Formula  Space group  Case  experiment  Functional  Remark  Result
InO$_{3}$Sc  R$\bar{3}$, #148  -  -  DFT-LDA  -  ΔH$_{f}$ -2.86 eV per atom
In3AlP4  P3m1  (11-20) surface, 10.2 Å film  In3AlP4 (alloy, P63mc): band gap = 2.05 eV (nanostructure, 300 K, cathodoluminescence)  HSE06@PBE  -  calculated bandgap 2.17 eV
S$_{5}$Se$_{3}$Sn$_{3}$Ti  P3m1, #156  -  -  DFT-LDA  -  calculated energy gap between occupied and unoccupied states 0.152 eV
delta-NW  -  (11$\bar{2}$0) surface plane, 10.0 Å thick layer  -  DFT (PBE)  -  DOS within ~0.2 eV of E$_{F}$ 0.496 states/eV per atom
gamma-InSe  R3m, #160  two-dimensional (2D) nanosheet, 1 ML  -  PET-OMAD-S+D3(BJ) (machine-learned potential)  -  cleavage energy E$_{cl}$ 0.50 J/m^2
Ge$_{2}$Sn  P3m1, #156  neutral F in an interstitial position (F$_\text{i}$), Ge-rich environment, 24 atoms per supercell  -  TPSS  doubtful: it includes the strain energy of another functional's geometry  formation energy -2.10 eV
rock-salt CHf  -  -  -  DFT-LDA  -  DOS within ~0.4 eV of E$_{F}$ 0.144 states/eV per atom
CaI$_{2}$  Pnnm, #58  (001) surface plane, 13.7 Å thick layer  -  PBEsol+D3(BJ)  -  ionisation energy 5.96 eV
Pb3SSe2  Immm  -  -  PET-OMAD-S (machine-learned potential)  -  mean atomic volume 27.5 Å³/atom
Br$_{2}$NbSe$_{2}$  C2/m, #12  -  -  PBE+D3(BJ)  doubtful  static k value 8.4
ordered Ba$_{0.5}$Sr$_{0.5}$NbO$_{3}$  I4/mmm, #139  In dopant on a Nb site (In$_\text{Nb}$), 1/6 substitution  -  DFT-LDA  -  length of lattice vector a 5.698 Å; c-axis length 8.082 Å; mean distance between the dopant and its 6 nearest neighbours 2.088 Å; relative change in volume per atom 1.421 %
GeSiN2O  P21  (001) surface, 4.8 Å film  -  DFT (PBE)  -  calculated direct gap E$_{g}$,dir 2.804 eV
S$_{2}$Se$_{2}$SnZr  Cm, #8  two-dimensional (2D) nanosheet, 2-layer  -  PBE+D3(BJ)  -  DOS within ~0.2 eV of E$_{F}$ 0.154 states/eV per atom
SnSb  P4/mmm  (100) surface, 15.5 Å film  -  DFT-LDA  -  vacuum work function 4.40 eV
ordered Si$_{0.5}$Ge$_{0.25}$Sn$_{0.25}$  R3m, #160  (11$\bar{2}$0) surface plane, slab thickness 4.1 Å, H-passivated  -  DFT (PBE)  -  slab thickness between the outermost non-H nuclei 2.205 Å; smallest separation between two non-hydrogen atoms 2.363 Å
BGaInP$_{3}$  P3m1, #156  (11$\bar{2}$0) surface plane, 3.7 Å thick layer  -  HSEsol  -  calculated bandgap 2.34 eV
WMoO6  Pm  Nb substituting for W, 1 in 4  -  rVV10  -  length of lattice vector a 3.856 Å; unit cell dimension b 3.771 Å; c-axis length 7.326 Å; mean distance between the dopant and its 5 nearest neighbours 1.966 Å; relative change in volume per atom 0.524 %
ordered Hf$_{0.25}$Zr$_{0.75}$C  P4/mmm, #123  Sc dopant on a Zr site (Sc$_\text{Zr}$) (site 2 of 2), 1/12 substitution  -  DFT (PBEsol)  -  length of lattice vector a 3.289 Å; c-axis length 9.305 Å; mean distance between the dopant and its 6 nearest neighbours 2.334 Å; relative change in volume per atom -0.200 %
C$_{2}$NbW  P$\bar{6}$m2, #187  -  -  DFT (PBEsol)  -  DOS within ~0.4 eV of E$_{F}$ 0.338 states/eV per atom
hexagonal B$_{2}$V  -  Fe dopant on a vanadium site (Fe$_\text{V}$), 1/8 substitution  -  SevenNet-0 (machine-learned potential)  -  substitutional energy 1.57 eV
Pd2Si  Pnma  -  -  r2SCAN meta-GGA  -  DOS within ~0.4 eV of E$_{F}$ 0.182 states/eV per atom
MoS$_{4}$V  -  two-dimensional (2D) nanosheet  -  DFT (PBE)  -  DOS within ~0.4 eV of E$_{F}$ 0.489 states/eV per atom
Be$_{2}$BrN$_{2}$Y  P$\bar{6}$m2, #187  (11$\bar{2}$0) surface plane, 4.7 Å thick layer  -  DFT (PBE)  doubtful: the cells may differ in a second way, such as a distortion that only some of them made, so their differences needn't come from the stated change  nearest-neighbor distance averaged over all atoms 1.892 Å; height difference between the highest and lowest nuclei in the film 4.770 Å; smallest interatomic separation 1.660 Å
AuZr$_{2}$  I4/mmm, #139  (100) surface plane, 8.3 Å thick layer  -  WC  doubtful: it includes the strain energy of another functional's geometry  γ$_{surf}$ 1.95 J/m^2
YS  Immm  -  YS (Fm-3m): volume = 20.65 Å³/atom (diffraction)  PET-OMAD-S (machine-learned potential)  -  mean atomic volume 20.3 Å³/atom
Mo$_{2}$TaW  Fm$\bar{3}$m, #225  (110) surface plane, 4.5 Å thick layer  -  DFT (PBE)  -  vacuum work function 4.64 eV
Ag$_{3}$In  P$\bar{3}$m1, #164  (10$\bar{1}$0) surface plane, 10.4 Å thick layer  -  rev-vdW-DF2  -  DOS within ~0.2 eV of E$_{F}$ 0.309 states/eV per atom
GaInO$_{3}$  R3c, #161  -  -  DFT (PBE)  -  length of lattice vector a 5.323 Å; c-axis length 14.03 Å; mass per unit volume 6.731 g/cc; nearest-neighbor distance averaged over all atoms 1.998 Å; mean bond length at the Ga site for 6-fold coordination 2.054 Å
Al$_{5}$Cu$_{3}$Ni$_{2}$  Cm, #8  (010) surface plane, 6.0 Å thick layer  -  PW91  -  DOS within ~0.2 eV of E$_{F}$ 0.478 states/eV per atom
ordered MgGa$_{0.5}$Al$_{1.5}$O$_{4}$  P1, #1  neutral vacancy on the O sublattice (V$_\text{O}$) (site 7 of 8), supercell size: 28 atoms  -  r2SCAN meta-GGA  -  mean outward relaxation of the nearest neighbours around the defect -0.133 Å; maximum host-atom displacement 0.227 Å
ordered Si$_{0.125}$Ge$_{0.875}$  P$\bar{4}$3m, #215  -  -  Tersoff (force field)  -  highest zone-center phonon frequency of the computed cell 411.4 cm^-1; alloy formation energy referenced to the Fd$\bar{3}$m phases of silicon and germanium 3.595 meV/atom
β-NaS  -  (11$\bar{2}$0) surface plane, 6.8 Å thick layer  -  DFT-LDA  -  electron affinity (EA) 2.89 eV